DFT results

compound	symmetry	case	method	remark	result	measured
zircon (ZrSiO<sub>4</sub>)	-	-	HSE06@PBE	-	computed minimum direct energy gap 7.035 eV	-
ordered Sn<sub>0.5</sub>Ge<sub>2.5</sub>N<sub>4</sub>	F-43m	-	GLLB-SC	-	harmonic mean of the directional hole effective masses 0.966 m_0	-
B<sub>3</sub>N<sub>2</sub>P	P6<sub>3</sub>/mmc	-	GFN1-xTB (tight binding)	doubtful: it relaxed to a cell whose proportions differ from the given one's by over 8%	lowest zone-center optical phonon frequency (negative if imaginary) -624.8 1/cm	-
SbGaN<sub>2</sub>	P3m1	-	SevenNet-l3i5 (machine-learned potential)	doubtful: it relaxed to a cell whose proportions differ from the given one's by over 8%	E<sub>form</sub> 0.11 eV/atom	-
NbW	R-3m	-	DFT (PBEsol)	-	electronic density of states near the Fermi level (within about 0.2 eV) 1.152 states/eV per atom; E − E(Cmme) 471.2 meV/atom	-
TiWRuAg	P4mm	-	PET-OMat-S (machine-learned potential)	-	Hill shear modulus 59.62 GPa; Young's modulus E in the Hill approximation 157.6 GPa; single-crystal elastic constant C11 266.9 GPa; single-crystal elastic constant C12 121.3 GPa; single-crystal elastic constant C13 134.5 GPa; single-crystal elastic constant C33 133.3 GPa	-
ordered Hg<sub>0.25</sub>Cd<sub>0.75</sub>S<sub>0.75</sub>Se<sub>0.25</sub>	P3m1	-	Stillinger-Weber (force field)	-	lowest zone-center optical phonon frequency (negative if imaginary) 48.22 1/cm	-
W<sub>3</sub>SnS<sub>6</sub>Se<sub>2</sub>	Pm	(001) plane strained biaxially by +3%	GFN1-xTB (tight binding)	-	electronic density of states near the Fermi level (within about 0.4 eV) 0.177 states/eV per atom	-
hafnium germanate	Cmmm	-	revPBE	-	E<sub>form</sub> -2.30 eV/atom	-
lead metastannate	Pm-3m	external pressure of 5 GPa	PET-MAD-S 1.6 (machine-learned potential)	-	V/N 13.2 Å³/atom	PbSnO3 (Fd-3m) at ambient pressure: volume 15.39 Å³/atom (diffraction)
ordered W<sub>0.5</sub>Mo<sub>0.5</sub>Te<sub>2</sub>	-	two-dimensional crystal, +1.2% in-plane biaxial strain	DFT (PBE)	-	computed E<sub>gap</sub> 0.97 eV	-
K<sub>4</sub>HgP<sub>2</sub>	R-3m	-	DFT (PBE)	-	CBM effective mass 0.29 m_0	-